Simulation summary

formula	symmetry	case	lab value	method	result
ordered CuIn$_{0.5}$Ga$_{0.5}$O$_{2}$	P-3m1	-	-	r2SCAN	volume per atom 12.3 Å³/atom
PbCdBr$_{4}$	P2/m	-	-	PBE0	calculated smallest valence-to-conduction band gap at the same k-point 4.597 eV
WMnS2Se2	P3m1	-	-	rev-vdW-DF2	density 6.939 g cm⁻³; mean nearest-neighbour distance 2.392 Å; cell parameter a 3.205 Å; c-axis lattice parameter 12.40 Å; ⟨d$_{NN}$⟩ (Mn site, 6-fold coordination) 2.355 Å
VFeBr$_{6}$	-	free-standing 2D crystal	-	RPBE	workfunction 5.81 eV
HfZrTi2O8	Imm2	-	-	r2SCANh	calculated smallest valence-to-conduction band gap at the same k-point 3.856 eV
wurtzite zinc sulfide	P6$_{3}$mc	-	bulk modulus 76 GPa (single crystal)	PBEsol	bulk modulus B$_{0}$ 78 GPa
MgGeO$_{3}$ (magnesium metagermanate)	P4mm	-	MgGeO3 (Pbca): optical gap 5.68 eV (polycrystal, 295 K, diffuse reflectance)	HSE06@PBE	calculated smallest valence-to-conduction band gap at the same k-point 4.043 eV
K$_{2}$Sr$_{2}$Si$_{2}$O$_{7}$	P-3	-	-	SevenNet-0 (machine-learned potential)	lowest ω$_{opt}$(Γ) (< 0 if imaginary) -148.9 cm⁻¹
ordered Cd$_{0.5}$Zn$_{0.5}$Te	P-4m2	biaxial ε$_{∥}$ = +1.2%, (110) plane	-	PBE	harmonic mean of the directional hole effective masses 0.166 m_e; strain energy 1.237 meV per atom; mean in-plane stress σ$_{∥}$ (positive = tensile) 0.497 GPa
KAg$_{2}$PS$_{4}$	I-42m	biaxial ε$_{∥}$ = +3%, (100) plane	unstrained KAg2PS4 (I-42m): optical gap 2.92 eV (at an unstated temperature, from a Tauc plot)	GW (G₀W₀@PBE)	calculated energy band gap 2.34 eV
KHgCl$_{3}$	Pm-3m	-	KHgCl3 (phase not stated): formation enthalpy -671.1 kJ/mol	PBEsol	formation energy -1.14 eV atom⁻¹
BaGaBO3F2	P-62c	on the lattice of BaAlBO3F2	-	PBEsol	Hill shear modulus 44.22 GPa; VRH Young's modulus 113.3 GPa; elastic stiffness constant C$_{11}$ 173.5 GPa; elastic stiffness constant C$_{12}$ 83.98 GPa; elastic stiffness constant C$_{13}$ 47.59 GPa
TiSnS3Se	P3m1	+2.4% biaxial strain in the (0001) plane	-	r2SCAN+rVV10	volume per atom 22.7 Å³/atom
La2RuAlO6	P4/mmm	at 5 GPa	-	PBEsol	magnetic moment per atom 0.04 Bohr magnetons per atom
HfNbSi$_{2}$C$_{4}$	P3m1	-	-	PBEsol	volume per atom 12.6 Å³/atom
TiNiSi	F-43m	-	TiNiSi (Pnma): volume 13.19 Å³/atom (diffraction)	r2SCAN	volume per atom 14.2 Å³/atom